Calculated properties

Crystal; Symmetry; Case; Functional; Remark; Result; expt.
Cr2NbMoN4 (chromium niobium molybdenum nitride); P3m1, No. 156; (11-20) face, 7.0 Å slab; DFT-PBEsol; -; theoretical VBM–CBM gap 0.0 eV; -
Ga3BN3P (11-20) surface; P3m1, No. 156; 6.4 Å slab; WC; -; electron affinity 3.9 eV; -
HfZrCrMn3 intermetallic; R3m, No. 160; -; DFT (r2SCAN); doubtful; theoretical VBM–CBM gap 0.0 eV; -
Nb2FeB2 (niobium iron boride); P4/mbm, No. 127; neutral vacancy on the B sublattice, cell size N_atoms = 30; DFT (r2SCAN); doubtful: the result may have an error that comes from the set-up or the analysis; average nearest-neighbor outward relaxation at the defect site 0.067 Å; -
Au3InGaSn intermetallic; P2_1/m, No. 11; -; DFT (r2SCAN); -; DOS near E_F (about ±0.4 eV) 0.325 states/eV per atom; -
Cu2FeSiS4; Pmn21; -; WC; -; maximum atom-resolved spin moment 3.061 Bohr magnetons; ordered moment 2.9 μB (for Fe, 2 K, neutron powder diffraction)
Ca2Sn3O8 (calcium tin oxide); C2/m, No. 12; Ga replacing Sn (site 1 of 2), 1 out of 6; hybrid DFT (HSE06); -; ΔE_sub 2.2 eV; -
La2Pt4Al3Sn intermetallic; P-4m2, No. 115; neutral antisite La on the Al sublattice (4-fold site), 30-atom supercell, elemental reference states; rev-vdW-DF2; doubtful: it includes the strain energy of another functional's geometry; defect formation energy 1.0 eV; -
Ti2Ta2Ru3Cu intermetallic; R3m, No. 160; (11-20) face, 10.9 Å slab; hybrid DFT (HSE06); -; work function Φ 4.6 eV; -
Sc4RhPd2Ga intermetallic; R-3m, No. 166; (10-10) face, 5.3 Å slab; DFT-PBEsol; -; surface energy γ 1.6 J m⁻²; -
mullite-type Bi2Fe4O9; -; F replacing O (site 3 of 4), 1 out of 18; DFT (r2SCAN); not the ground state; "unit-cell edge length a 8.010 Å; length of lattice vector b 8.458 Å; c-axis length 6.078 Å; average nearest-neighbor distance at the 3-coordinate dopant site 2.143 Å; relative change in volume per atom 0.045 %"; -
Cu2ZnI4 (copper zinc iodide); I-42m, No. 121; neutral vacancy on the I sublattice, cell size N_atoms = 35; HISS; -; "theoretical maximum bandgap in the neighbourhood of the Fermi energy 1.596 eV; theoretical energy separation between the highest filled and lowest empty states 1.596 eV; total magnetic moment per cell 1 Bohr magnetons; maximum atom-resolved spin moment 0.371 Bohr magnetons"; Cu2ZnI4 (I-42m): band gap 3.1 eV (film, optical absorption)